* Fe [Im-3m], relaxed from bcc: SevenNet-l3i5 (machine-learned potential) bulk modulus B_0 103 GPa; vs experiment: bulk modulus 168 GPa (α, 300 K)
* perovskite SnBaO3, Pmmm initial structure: PBEsol bulk modulus B_0 150 GPa; vs experiment: bulk modulus 146 GPa (cubic, ceramic)
* Sn4In2CuAu [P-3m1]: PET-OMat-S (machine-learned potential) bulk modulus B_0 32 GPa
* Ir3WO8 [C2/m]: PET-MAD-S 1.6 (machine-learned potential) bulk modulus B_0 234 GPa
* RbYOSe [Pmm2], on the lattice of RbLaOSe: PBEsol bulk modulus B_0 23 GPa
* WC [Fm-3m]: LDA bulk modulus B_0 409 GPa; vs experiment: WC (P-6m2): bulk modulus 383.8 GPa (polycrystal, ultrasonic velocities to 14 GPa)
* Be2MgN2 [P-3m1]: LDA bulk modulus B_0 205 GPa
* cubic perovskite GeTiO3: WC bulk modulus B_0 198 GPa
* CdMgAsCl [P-6m2]: PET-OMAD-S (machine-learned potential) bulk modulus B_0 49 GPa
* LuYLa2O6 [P3m1]: SevenNet-l3i5 (machine-learned potential) bulk modulus B_0 126 GPa
* TiO2 [P6222]: PBEsol bulk modulus B_0 80 GPa; vs experiment: TiO2 (rutile, P42/mnm): bulk modulus 215.5 GPa (adiabatic, ultrasonic)
* MoWS4 [P-3m1]: GFN1-xTB (tight binding) (remark: doubtful: it relaxed to a cell whose proportions differ from the given one's by over 8%) bulk modulus B_0 59 GPa